We ran PET-OMat-S (machine-learned potential) on AlB2-type TaB2 [P6/mmm] (+1.5% (0001) biaxial strain) (remark: without LO-TO splitting) and found that its highest zone-center phonon is 722 cm-1. When O8 Si3 Sn1 [P3] is calculated with SevenNet-0+D3(BJ) (machine-learned potential) (remark: without LO-TO splitting), the highest zone-center phonon is 1189 cm-1. When Mo3 Re1 Se8 [Pmm2] is calculated with GFN1-xTB (tight binding) (remark: doubtful: it relaxed to a cell whose proportions differ from the given one's by over 8%; without LO-TO splitting), the highest zone-center phonon is 290 cm-1. When Al3P2As [I-4m2] is calculated with GFN1-xTB (tight binding) (remark: without LO-TO splitting), the highest zone-center phonon is 406 cm-1. We ran PET-OMAD-S+D3(BJ) (machine-learned potential) on MgCdZn2S4 [Pm] (remark: without LO-TO splitting) and found that its highest zone-center phonon is 381 cm-1. We ran PET-MAD-S 1.6 (machine-learned potential) on fluorite-type PtGa2 [Fm-3m] (remark: without LO-TO splitting) and found that its highest zone-center phonon is 160 cm-1. We ran PET-OMat-S (machine-learned potential) on Nb1 O4 Sc1 [P-4m2] (pressurized to 3 GPa) (remark: without LO-TO splitting) and found that its highest zone-center phonon is 643 cm-1. When As3 Ga2 In1 [Imm2] is calculated with SevenNet-0 (machine-learned potential) (remark: without LO-TO splitting), the highest zone-center phonon is 215 cm-1. We ran LDA on Cd2 S1 Se1 [P-4m2] (remark: without LO-TO splitting) and found that its highest zone-center phonon is 260 cm-1. When S3 W1 [Pm-3m] (+4.5% (001) biaxial strain, out-of-plane dimension fixed) is calculated with GFN1-xTB (tight binding) (remark: without LO-TO splitting), the highest zone-center phonon is 395 cm-1. When As1 In1 (+1% (110) biaxial strain) is calculated with GFN1-xTB (tight binding) (remark: without LO-TO splitting), the highest zone-center phonon is 225 cm-1. Measurements on unstrained As1 In1 (zinc blende, F-43m) find a highest zone-centre phonon of 218.7 cm⁻¹ (300 K, micro-Raman backscattering). When Al1 Ga2 N3 [P3m1] is calculated with PET-OMat-S (machine-learned potential) (remark: without LO-TO splitting), the highest zone-center phonon is 736 cm-1. We ran PBEsol on Cu2 Ru1 [Fm-3m] (remark: without LO-TO splitting) and found that its highest zone-center phonon is 229 cm-1. When As1 Ga3 P1 Sb1 [P3m1] is calculated with PBEsol (remark: without LO-TO splitting), the highest zone-center phonon is 348 cm-1. When Lu4 O9 Y2 [R3] is calculated with MACE-MPA-0 (machine-learned potential) (remark: without LO-TO splitting), the highest zone-center phonon is 566 cm-1. We ran PET-OMat-S (machine-learned potential) on Hf1 Ir4 Sc1 [F-43m] (remark: without LO-TO splitting) and found that its highest zone-center phonon is 255 cm-1.